DFT results

ordered W₀.₇₅Mo₀.₂₅Se₀.₂₅Te₁.₇₅ [P3m1], substitutional I impurity at the Te site (I_Te) (site 3 of 7), on 1 of 21 sublattice sites
functional: r2SCAN+rVV10
lattice parameter a: 3.513 Å
c: 28.09 Å
average distance from the dopant site to its 3 nearest neighbors: 2.768 Å
per-atom volume change ΔV/V0: 0.028 %

Pd₄Ag intermetallic [R-3m]
functional: r²SCAN
lattice parameter a: 2.778 Å
c: 34.38 Å
crystallographic density Dx: 11.56 g/cc
mean nearest-neighbour (NN) spacing: 2.774 Å
smallest interatomic separation: 2.772 Å

SnGeSi₁₀ [P3m1], substitutional C impurity at the Si site (C_Si) (site 9 of 10), on 1 of 40 sublattice sites
functional: r²SCAN
lattice parameter a: 3.892 Å
c: 19.15 Å
average distance from the dopant site to its 4 nearest neighbors: 2.081 Å
per-atom volume change ΔV/V0: -2.334 %

Cd5Hg3S8 [P3m1], I substituting for S (site 3 of 8), 1 in 24
functional: r²SCAN
lattice parameter a: 4.206 Å
c: 27.49 Å
average distance from the dopant site to its 4 nearest neighbors: 3.070 Å
per-atom volume change ΔV/V0: 2.315 %

Hf₅RhSb₂ (hafnium rhodium antimonide) [I4/mcm]
functional: r²SCAN
lattice parameter a: 10.94 Å
c: 5.562 Å
crystallographic density Dx: 12.37 g/cc
mean nearest-neighbour (NN) spacing: 2.815 Å
smallest interatomic separation: 2.781 Å

ordered TiTa₀.₅Nb₁.₅ [P-1]
functional: r²SCAN
lattice parameter a: 5.390 Å
b-axis length: 5.733 Å
c: 7.325 Å
crystallographic density Dx: 8.690 g/cc
mean nearest-neighbour (NN) spacing: 2.788 Å
smallest interatomic separation: 2.749 Å

Ba2Ga6SiGe [Amm2]
functional: r²SCAN
lattice parameter a: 6.604 Å
b-axis length: 6.615 Å
c: 10.19 Å
crystallographic density Dx: 5.919 g/cc
mean nearest-neighbour (NN) spacing: 2.762 Å
mean bond length at the Ba site for 18-fold coordination: 3.536 Å

ordered Sn₀.₄Ge₀.₆ [C2/c], substitutional In impurity at the Sn site (In_Sn) (next to 4 Ge), on 1 of 12 sublattice sites
functional: r²SCAN
lattice parameter a: 6.014 Å
b-axis length: 30.51 Å
c: 4.239 Å
average distance from the dopant site to its 4 nearest neighbors: 2.623 Å
per-atom volume change ΔV/V0: -0.106 %

rock-salt aluminum nitride, substitutional Ag impurity at the Al site (Ag_Al), on 1 of 27 sublattice sites
functional: HSE06
lattice parameter a: 4.054 Å
average distance from the dopant site to its 6 nearest neighbors: 2.135 Å
per-atom volume change ΔV/V0: 1.778 %

CaNi₃Si₂ (calcium nickel silicide) [P6/mmm], substitutional Ge impurity at the Si site (Ge_Si), on 1 of 12 sublattice sites
functional: r²SCAN
lattice parameter a: 5.184 Å
c: 3.579 Å
average distance from the dopant site to its 6 nearest neighbors: 2.376 Å
per-atom volume change ΔV/V0: 0.656 %

NbTaCAs [P-3m1]
functional: r²SCAN
lattice parameter a: 3.340 Å
c: 11.83 Å

Sc₂Ge₃S₃Te₃ [R3m], substitutional Mg impurity at the Sc site (Mg_Sc) (3-fold site), on 1 of 6 sublattice sites
functional: rVV10
lattice parameter a: 3.965 Å
c: 63.04 Å
average distance from the dopant site to its 3 nearest neighbors: 2.472 Å
per-atom volume change ΔV/V0: 0.157 %

LuSeO₃F [P2₁/m], substitutional H impurity at the O site (H_O) (3-fold site), on 1 of 12 sublattice sites
functional: HSE06
lattice parameter a: 4.325 Å
b-axis length: 6.899 Å
c: 6.507 Å
mean distance between the dopant and the closest atom: 2.148 Å
per-atom volume change ΔV/V0: -0.220 %

Heusler PbPd₂Sc
functional: r²SCAN
lattice parameter a: 6.647 Å
observed: a = 6.63 Å (powder X-ray diffraction)

Ca₂Ir₄ZnGe₃ (calcium iridium zinc germanide) [P-4m2]
functional: r²SCAN
lattice parameter a: 4.174 Å
c: 10.24 Å

Ti₂NbMo₃ intermetallic [C2], substitutional Fe impurity at the Mo site (Fe_Mo) (next to 6 Mo, 4 Nb and 4 Ti), on 1 of 12 sublattice sites
functional: r²SCAN
lattice parameter a: 4.378 Å
b-axis length: 13.75 Å
c: 3.178 Å
average distance from the dopant site to its 14 nearest neighbors: 2.910 Å
per-atom volume change ΔV/V0: -1.461 %

strontium disilicide (SrSi₂) [R-3m]
functional: PBEsol
lattice parameter a: 3.932 Å
c: 31.55 Å

double perovskite La₂MgGeO₆, substitutional Hf impurity at the Mg site (Hf_Mg), on 1 of 4 sublattice sites
functional: r²SCAN
lattice parameter a: 5.593 Å
c: 13.28 Å
average distance from the dopant site to its 6 nearest neighbors: 2.129 Å
per-atom volume change ΔV/V0: 2.247 %

Ag2La4HgSn [Pmmm], Sb substituting for Sn, 1 in 4
functional: r²SCAN
lattice parameter a: 3.812 Å
b-axis length: 7.738 Å
c: 7.869 Å
average distance from the dopant site to its 14 nearest neighbors: 3.604 Å
per-atom volume change ΔV/V0: -0.098 %

Mg₂PdBi intermetallic [P4/mmm]
functional: r²SCAN
lattice parameter a: 3.324 Å
c: 7.592 Å
crystallographic density Dx: 7.206 g/cc
mean nearest-neighbour (NN) spacing: 2.905 Å
smallest interatomic separation: 2.770 Å

ScTi₂Ir₉ intermetallic [P4/mmm], substitutional Ag impurity at the Ir site (Ag_Ir) (site 1 of 4), 5.56% Ag doping
functional: r²SCAN
lattice parameter a: 3.882 Å
c: 11.65 Å
average distance from the dopant site to its 12 nearest neighbors: 2.800 Å
per-atom volume change ΔV/V0: 0.746 %

Ba2AuCu [Pmc21], Pd substituting for Au, 1 in 8
functional: r²SCAN
lattice parameter a: 4.700 Å
b-axis length: 6.452 Å
c: 8.616 Å
average distance from the dopant site to its 2 nearest neighbors: 2.660 Å
per-atom volume change ΔV/V0: -0.692 %

Pt2Sn3 [P63/mmc], Fe substituting for Pt, 25% Fe
functional: PBEsol
lattice parameter a: 4.287 Å
c: 12.96 Å
average distance from the dopant site to its 8 nearest neighbors: 2.666 Å
per-atom volume change ΔV/V0: -3.440 %

Zn6SeTe5 [Cm]
functional: r²SCAN
lattice parameter a: 15.85 Å
b-axis length: 4.266 Å
c: 10.18 Å

tetragonal scheelite BVO
functional: HSE06
lattice parameter a: 5.110 Å
c: 11.63 Å
crystallographic density Dx: 7.084 g/cc
mean nearest-neighbour (NN) spacing: 1.830 Å
mean bond length at the Bi site for 8-fold coordination: 2.456 Å
observed: a = 5.147, c = 11.722 Å (tetragonal scheelite type); BiVO4 (pucherite, Pbcn): density = 6.57 g/cm³

Fe₆ZnGe (iron zinc germanide) [P4/mmm]
functional: r²SCAN
lattice parameter a: 3.640 Å
c: 7.259 Å
crystallographic density Dx: 8.168 g/cc
mean nearest-neighbour (NN) spacing: 2.568 Å
mean bond length at the Zn site for 12-fold coordination: 2.569 Å

NaAg₃TiSe₄ (sodium silver titanium selenide) [P-43m], substitutional Cl impurity at the Se site (Cl_Se), on 1 of 16 sublattice sites
functional: r²SCAN
lattice parameter a: 6.260 Å
average distance from the dopant site to its 5 nearest neighbors: 2.876 Å
per-atom volume change ΔV/V0: 0.969 %

TbPtP (terbium platinum phosphide) [P-6m2]
functional: PBEsol
lattice parameter a: 4.097 Å
c: 3.813 Å
crystallographic density Dx: 11.53 g/cc
mean nearest-neighbour (NN) spacing: 2.590 Å
smallest interatomic separation: 2.366 Å

K₂CuSb (potassium copper antimonide) [Cmcm], substitutional Cs impurity at the K site (Cs_K), on 1 of 16 sublattice sites
functional: r²SCAN
lattice parameter a: 10.63 Å
b-axis length: 7.935 Å
c: 6.268 Å
average distance from the dopant site to its 15 nearest neighbors: 3.908 Å
per-atom volume change ΔV/V0: 1.566 %

ordered MgSn₀.₅Si₀.₅N₂ [P222₁], substitutional P impurity at the N site (P_N) (next to 2 Si), 6.25% P doping
functional: HSE06
lattice parameter a: 4.790 Å
b-axis length: 8.893 Å
c: 4.775 Å
average distance from the dopant site to its 2 nearest neighbors: 2.138 Å
per-atom volume change ΔV/V0: 4.801 %

BaAg2GeSeTe3 [P1]
functional: PBEsol
lattice parameter a: 6.722 Å
b-axis length: 6.738 Å
c: 6.857 Å

Zr₄GaSi (zirconium gallium silicide) [P4/mcc]
functional: r²SCAN
lattice parameter a: 6.670 Å
c: 5.361 Å
crystallographic density Dx: 6.444 g/cc
mean nearest-neighbour (NN) spacing: 2.779 Å
smallest interatomic separation: 2.680 Å